Simulation summary

compound; space group; system; functional; remark; highest phonon wavenumber at q = 0 (without LO–TO splitting) [1/cm]; observed
ZrSn2CuN; #123; -; DFT (PBEsol); without LO-TO splitting; 494; -
LiInTe2; P-3m1; at 4 GPa; r2SCAN meta-GGA; without LO-TO splitting; 282; -
Nb3Sc2Zn; #123; at the lattice parameters of Zr3Sc2Zn; HSE06 hybrid DFT; without LO-TO splitting; 187; -
Be4SeTe3; #115; at 4 GPa; GFN1-xTB (tight binding); without LO-TO splitting; 702; -
hcp Fe; P63/mmc; +0.75% shear strain between [0001] and [1-100]; vdW-DF2; without LO-TO splitting; 298; -
MgO; #156; -; rigid-ion Morse (force field); without LO-TO splitting; 699; MgO (rocksalt, Fm-3m): highest zone-centre phonon = 396 cm⁻¹ (single crystal, 300 K, infrared spectroscopic ellipsometry)
Sr6SnO8; Fm-3m; -; PET-OMAD-S (machine-learned potential); without LO-TO splitting; 470; -
Rb4I3BrF4; #38; +0.5% [001] uniaxial strain; r2SCAN meta-GGA; without LO-TO splitting; 262; -
Nb2RuNi; #123; at the lattice parameters of W2RuNi; BEEF-vdW; without LO-TO splitting; 291; -
SrPb5Te6; #12; (010) in-plane biaxial strain of +3%; r2SCAN meta-GGA; without LO-TO splitting; 119; -
RhAg4; #87; -1.2% [001] uniaxial strain; PET-OMat-S (machine-learned potential); without LO-TO splitting; 164; -
Ca2In2S5; P-3m1; +1.6% biaxial strain in the (0001) plane, other dimensions held; HSE06+D3; without LO-TO splitting; 417; -
moissanite-6H (SiC); -; (0001) in-plane biaxial strain of +2.4%; r2SCAN meta-GGA; without LO-TO splitting; 932; unstrained SiC (3-layer polytype, F-43m): highest zone-centre phonon = 795 cm⁻¹ (Raman)
VFeCoSn; #216; -; AM05; without LO-TO splitting; 240; -
MgZr2C; #160; -; DFT (PBEsol); without LO-TO splitting; 586; -
monoclinic WO3; P21/c; -3% uniaxial strain along [100]; r2SCAN meta-GGA; without LO-TO splitting; 1072; -